With LDA, we obtain for the (001) surface of HfZrN2 (I41/amd) (9.0 Å film) a calculated band gap of 0.00 eV.
With rev-vdW-DF2, we obtain for a two-dimensional crystal of orthorhombic carbon (#69) (1L) a calculated band gap of 0.00 eV. As measured, C (graphene) has a band gap of 0.0 eV (monolayer, large-area graphene, zero-gap).
Calculations on chalcopyrite copper aluminum diselenide with PBE0 yield a calculated band gap of 2.66 eV. Experimentally, it has a band gap of 2.7 eV (chalcopyrite, 298 K).
Calculations on the (100) surface of HfZrO4 (Pmmn) (3.6 Å film) with PBE0@PBE yield a calculated band gap of 6.24 eV.
With HSE06, we obtain for a (11-20) slab of rhombohedral MgZnSe2 (#160) (6.1 Å slab) a calculated band gap of 3.29 eV.
With HSE06@PBE, we obtain for the (11-20) surface of InAlO3 (R3c) (7.7 Å film) a calculated band gap of 3.31 eV.
Calculations on hexagonal HfRe2 (#194) with r2SCAN yield a calculated band gap of 0.00 eV. Measurements on it find a band gap of 0 eV (a metal, no gap).
With rSCAN, we obtain for monoclinic Ga2B2N2SbAs (#6) a calculated band gap of 0.00 eV.
With LDA, we obtain for monoclinic SnGeS2 (#11) a calculated band gap of 0.72 eV.
Calculations on monoclinic BiVS2Se2 (#6) with vdW-DF-C09 yield a calculated band gap of 0.00 eV.
Calculations on a (11-20) slab of rhombohedral cobalt aluminide (#166) (4.1 Å slab) with PBEsol yield a calculated band gap of 0.00 eV. When bulk CoAl (Pm-3m) is measured, the band gap is 0 eV (metallic, no gap).
With revPBE, we obtain for a (010) slab of monoclinic Si3Ge (#9) (H-terminated 6.7 Å slab) a calculated band gap of 0.65 eV.